Crystal; Symmetry; Method; Result; lab value
CsAg₅Te₃; P4₂/mnm, tetragonal; r2SCAN-L; "a-axis lattice constant 14.850 angstrom; lattice constant c 4.629 angstrom"; a = 14.672, c = 4.601 Å (diffraction)
NaBaP₃O₉; P2₁2₁2₁, orthorhombic; LAK; "a-axis lattice constant 5.731 angstrom; b 11.097 angstrom; lattice constant c 12.293 angstrom"; a = 5.785, b = 11.055, c = 12.278 Å (diffraction, on the paper's own axes)
orthorhombic LaInO3; Pnma; r2SCAN0; "a-axis lattice constant 5.912 angstrom; b 8.198 angstrom; lattice constant c 5.703 angstrom"; a = 5.92, b = 8.2, c = 5.71 Å (polycrystal, 95% dense, powder X-ray diffraction, on the paper's own axes)
β-sodium ferrite; -; HSE06; "a-axis lattice constant 5.698 angstrom; b 7.090 angstrom; lattice constant c 5.396 angstrom"; a = 5.672, b = 7.136, c = 5.377 Å (diffraction, on the paper's own axes)
full-Heusler Ni₂TiSn; -; revPBE; a-axis lattice constant 6.162 angstrom; a = 6.09 Å (L2_1)
La₄FeSb₂Se₁₀; Pbcm, orthorhombic; r2SCAN; "a-axis lattice constant 15.702 angstrom; b 7.995 angstrom; lattice constant c 13.938 angstrom"; a = 15.596, b = 7.869, c = 13.96 Å (293 K, diffraction, on the paper's own axes)
corundum-type vanadium sesquioxide; -; rev-vdW-DF2; "a-axis lattice constant 4.851 angstrom; lattice constant c 14.236 angstrom"; a = 4.952, c = 14.003 Å (corundum, single crystal, metallic phase)
erbium monosilicide; Cmcm, orthorhombic; r2SCAN0; "a-axis lattice constant 4.214 angstrom; b 10.392 angstrom; lattice constant c 3.772 angstrom"; a = 4.19, b = 10.35, c = 3.78 Å (diffraction, on the paper's own axes)